## Al₄NP₂Sb (Amm2)
LAK results
DOS within ~0.2 eV of E_F: 0.111 states/eV per atom

## WVSe₄ (Cmm2)
r2SCAN+rVV10 results
mean atomic volume: 20.6 Å3/atom

## cubic perovskite strontium metasilicate, biaxially strained by -1% in the (001) plane
rigid-ion Morse (force field) results
strain energy per atom: 1.053 meV atom⁻¹
average of the two in-plane principal stresses (tension taken as positive): -1.640 GPa

## D019 WCo₃ (P6₃/mmc), +2.4% (0001) biaxial strain, out-of-plane dimension fixed
GGA-PBEsol results
net magnetic moment μ: 0.21 μB/atom

## NbW₇ (P4/mmm), +2.4% uniaxial strain parallel to [110]
r²SCAN results
unit-cell parameter a: 4.542 Å
cell parameter along the c axis: 6.321 Å
density: 17.57 g/cm^3
mean nearest-neighbour distance: 2.763 Å
smallest first-neighbour distance of tungsten: 2.760 Å
first-shell W bond distance (max.): 2.774 Å

## Sb₅AlN₃As₃ (P3m1)
r²SCAN results
density: 5.816 g/cm^3
mean nearest-neighbour distance: 2.455 Å
unit-cell parameter a: 3.226 Å
cell parameter along the c axis: 28.59 Å
average first-shell bond length around the Sb site: 2.379 Å

## InGa2Al3As6 (P3m1), -0.8% uniaxial strain along [11-20]
HSE results
remark: doubtful: the cell may not be fully relaxed
strain energy per atom: 0.672 meV atom⁻¹
uniaxial stress σ (positive in tension): -1.127 GPa

## CoNiInSb (Pmma)
rMS-RPBEl results
DOS within ~0.2 eV of E_F: 0.569 states/eV per atom
spin polarization near the Fermi level: -27.75 %
maximum site-projected spin moment: 1.008 μB

## Sb₃NbO₇ (C222₁)
HSE results
remark: doubtful: it includes the strain energy of another functional's geometry
formation energy: -1.64 eV atom⁻¹

## IrRuO₃ (Pm-3m)
MACE-MPA-0 (machine-learned potential) results
C11: 201.9 GPa
C12: 176.4 GPa
C44: -20.93 GPa

## Cd4MgSTe4 (R3m)
r²SCAN results
directional harmonic mean hole mass ⟨1/m_h*⟩⁻¹: 0.296 m0
arithmetic mean of the Voigt and Reuss shear moduli: 14.22 GPa
VRH Young's modulus: 38.33 GPa
C11: 64.69 GPa
C12: 31.81 GPa

## cobalt (P4₁32), biaxially strained by -3% in the (110) plane
r²SCAN results
mean atomic volume: 10.6 Å3/atom
experiment: unstrained Co (Fm-3m): volume 11.17 Å³/atom (diffraction)

## cubic YOH (F-43m)
HSE06+BSE results
exciton binding energy (lowest direct state): 0.455 eV
energy of the first bright exciton: 5.024 eV
RI at 589 nm (incl. excitons): 2.312

## ScSb₃Se₄Te₂ (Cm), -3% uniaxial strain parallel to [010]
rev-vdW-DF2 results
directional harmonic mean hole mass ⟨1/m_h*⟩⁻¹: 0.360 m0
strain energy per atom: 5.475 meV atom⁻¹
uniaxial stress σ (positive in tension): -2.049 GPa

## VMnPd₆ (P4/mmm), P = 10 GPa
GGA-PBEsol results
unit-cell parameter a: 3.785 Å
cell parameter along the c axis: 7.573 Å
density: 11.39 g/cm^3
mean nearest-neighbour distance: 2.654 Å
⟨d_NN⟩ (V site, 12-fold coordination): 2.657 Å

## WFe2Ni5 (I4/mmm)
GGA-PBEsol results
remark: without LO-TO splitting
highest phonon wavenumber at q = 0 (without LO–TO splitting): 292 cm^-1

## Ba₃MgTa₂S₉ (P-3m1)
HSE results
CBM effective mass: 0.29 m0

## YFeC₂ (Cc)
PET-OMat-S (machine-learned potential) results
formation energy: -0.32 eV atom⁻¹

## HfZrO6 (Pm)
AK13 results
median optical transition energy: 9.376 eV

## Ti4TaGe5 (P4/mmm)
r²SCAN results
remark: doubtful
index of refraction at 193 nm: 1.594

## gadolinium niobate (I4₁/a), biaxially strained by +2.4% in the (001) plane
GGA-PBEsol results
mean atomic volume: 12.9 Å3/atom

## Au₇Ni (I4/mmm)
GGA-PBEsol results
C33: 203.9 GPa
C44: 45.17 GPa
ν_VRH: 0.422
longitudinal wave speed c_L in a polycrystal: 3.452 km/s
transverse acoustic velocity v_T in polycrystalline form: 1.269 km/s
θ_D^el: 169.5 K

## MoSbF₆ (R-3)
mBJ results
net magnetic moment μ: 0.38 μB/atom

## GaAlPAs (Pmm2), biaxially strained by -2% in the (001) plane
GW (G0W0@r2SCAN) results
calculated direct band gap: 2.285 eV

## carbon dioxide (Fm-3m)
r²SCAN results
remark: doubtful: it includes the strain energy of another functional's geometry
relative total energy (R-3c phase taken as zero): 3883 meV atom⁻¹

## Sr₂MgS₃ (P-3m1)
WC results
C13: 38.82 GPa
C33: 100.9 GPa
C44: 43.21 GPa
ν_VRH: 0.253
longitudinal wave speed c_L in a polycrystal: 5.501 km/s
transverse acoustic velocity v_T in polycrystalline form: 3.164 km/s

## ScMnNS (P4/mmm)
HSE results
calculated bandgap energy: 0.00 eV

## MoO3 (P63)
r²SCAN results
remark: doubtful
directional harmonic mean hole mass ⟨1/m_h*⟩⁻¹: 7.328 m0

## FePtCo₁₄ (Amm2)
PET-OMat-S (machine-learned potential) results
arithmetic mean of the Voigt and Reuss shear moduli: 91.20 GPa
VRH Young's modulus: 225.5 GPa
ν_VRH: 0.236
longitudinal wave speed c_L in a polycrystal: 5.163 km/s
transverse acoustic velocity v_T in polycrystalline form: 3.035 km/s
θ_D^el: 446.6 K

## HfTi7N8O4 (Imm2)
GGA-PBEsol results
arithmetic mean of the Voigt and Reuss shear moduli: 43.89 GPa
VRH Young's modulus: 121.5 GPa
ν_VRH: 0.384
longitudinal wave speed c_L in a polycrystal: 7.635 km/s
transverse acoustic velocity v_T in polycrystalline form: 3.311 km/s

## InAg₆Al (P4/mmm)
WC results
formation energy: -0.07 eV atom⁻¹

## Ti₅C₂N₃ (Immm)
HSE results
mean atomic volume: 9.6 Å3/atom